Simulation summary

According to PET-OMat-S (machine-learned potential), monoclinic Ti6CN5 (C2/m, monoclinic) (under biaxial strain of +0.75% in the (100) plane) has an atomic volume of 9.8 Å³ per atom.

At the LAK level, tetragonal BaPbRu2O6 (barium lead ruthenium oxide) (P4/nbm, tetragonal) shows a net spin moment of 0.41 μB per atom.

At the PBEsol level, monoclinic Li2H2OS (Pm, monoclinic) shows an electron effective mass m* of 0.77 m0.

At the r2SCAN level, orthorhombic Ti2NbN3 (titanium niobium nitride) (Cmmm, orthorhombic) shows a near-Fermi-level density of states (DOS, window half-width ≈ 0.4 eV) of 0.398 states/eV per atom.

At the PBE level, hexagonal Ca2Cl3Br (P-6m2, hexagonal) (remark: doubtful) shows an orientationally averaged effective hole mass (harmonic average) of 4.067 m0.

At the PBE level, rhombohedral Mg6ZnO7 (magnesium zinc oxide) (R-3m, rhombohedral) (uniaxial [11-20] strain of +2%) shows an electron effective mass m* of 0.42 m0.

According to vdW-DF2, cubic TaZn3 intermetallic (Pm-3m, cubic) has a computed band-gap energy of 0.00 eV.

At the PBEsol level, Sn2Ge3 (Cm) (+2.25% biaxial strain in the (001) plane) shows a near-Fermi-level density of states (DOS, window half-width ≈ 0.2 eV) of 0.070 states/eV per atom, an energy relative to the unstrained structure of 8.128 meV/atom and a direction-averaged in-plane stress σip (positive for tension) of 2.123 GPa.

At the rSCAN level, trigonal LuAgZnP2 (lutetium silver zinc phosphide) (P3m1, trigonal) shows a computed minimum direct band gap of 1.151 eV.

According to PBEsol, tetragonal molybdenum monoboride (uniaxial [100] strain of +3%) has an atomic volume of 10.3 Å³ per atom. Measurements on unstrained MoB (I41/amd) find a volume of 10.23 Å³/atom (diffraction).

According to PBEsol+U, tetragonal TiO2 (titanium dioxide) (P4_2/nmc, tetragonal) (under an applied pressure of 16 GPa) has an electron effective mass m* of 0.80 m0. When TiO2 (anatase, I41/amd) at ambient pressure is measured, the electron mass is 1 m_e (single crystal).

At the PBEsol level, calcite (calcium carbonate) (under biaxial strain of +1.6% in the (0001) plane) shows a computed minimum direct band gap of 5.130 eV.

According to r2SCAN, orthorhombic PdNiGe2 (palladium nickel germanide) (Pmc2_1, orthorhombic) (remark: doubtful: it includes the strain energy of another functional's geometry) has a ΔEf of -0.32 eV atom⁻¹.

At the LDA level, Mg3Zn5S8 (Pm) shows an atomic volume of 19.8 Å³ per atom.

According to PBEsol, orthorhombic Ta2NbSi6 (tantalum niobium silicide) (C222, orthorhombic) (uniaxial [010] strain of -1.2%) has a longest Ta–neighbour distance in the first coordination sphere of 2.809 Å and a mean lateral strain ε_lat of 0.196 %.

At the PBE level, trigonal Li2HfN2 (lithium hafnium nitride) (P-3m1, trigonal) shows a bulk modulus K of 134 GPa.